strontium tungsten oxide [P2/c] by PBEsol -> volume per atom 13.8 Å3/atom
TiNbMoAl$_{2}$ [P-1] by r²SCAN -> volume per atom 16.1 Å3/atom
ZrVSi2O7 [C2], no spin by PBEsol -> volume per atom 11.3 Å3/atom
wolframite-type magnesium wolframate [P2/c], under biaxial strain of +1% in the (001) plane by HSE06 -> volume per atom 11.1 Å3/atom; vs lab value: unstrained MgWO4 (P2/c): volume 11.00 Å³/atom (diffraction)
InScN2 [P-3m1], P-3m1 order with 50% unlike pairs by r²SCAN -> volume per atom 14.1 Å3/atom
ordered TiTaSe$_{3.5}$Te$_{0.5}$ [Pm], under biaxial strain of -3% in the (001) plane by rev-vdW-DF2 -> volume per atom 21.5 Å3/atom
Pt$_{9}$AuSn$_{2}$ [P4/mmm], under biaxial strain of +2% in the (001) plane by PBEsol -> volume per atom 16.0 Å3/atom
RbPaF$_{6}$ [Cmme], under an applied pressure of 5 GPa by PET-MAD-S 1.6+D3(BJ) (machine-learned potential) -> volume per atom 15.4 Å3/atom; vs lab value: RbPaF6 (Cmme) at ambient pressure: volume 17.73 Å³/atom (diffraction)
LaPt$_{4}$AuGa$_{2}$ [R-3m] by PBEsol -> volume per atom 18.1 Å3/atom
Ag$_{3}$InP$_{2}$O$_{8}$ [C2/m], under biaxial strain of -1.5% in the (001) plane by r²SCAN -> volume per atom 12.6 Å3/atom
TiPt$_{2}$Al$_{5}$ [P2/m] by r2SCAN+rVV10 -> volume per atom 15.0 Å3/atom
Pt4CoRhCu8 [#10] by PBEsol -> volume per atom 12.8 Å3/atom
Rh$_{7}$Sn$_{3}$ [C2/m] by PBEsol -> volume per atom 15.3 Å3/atom
CoNi7Si2Ge2 [Pm] by PET-OMat-S (machine-learned potential) -> volume per atom 11.4 Å3/atom
VRh$_{6}$In [P4/mmm] by r2SCAN+rVV10 -> volume per atom 14.1 Å3/atom
Cd3Hg2SSe4 [R3m], -1% uniaxial strain along [0001] by r²SCAN -> volume per atom 28.4 Å3/atom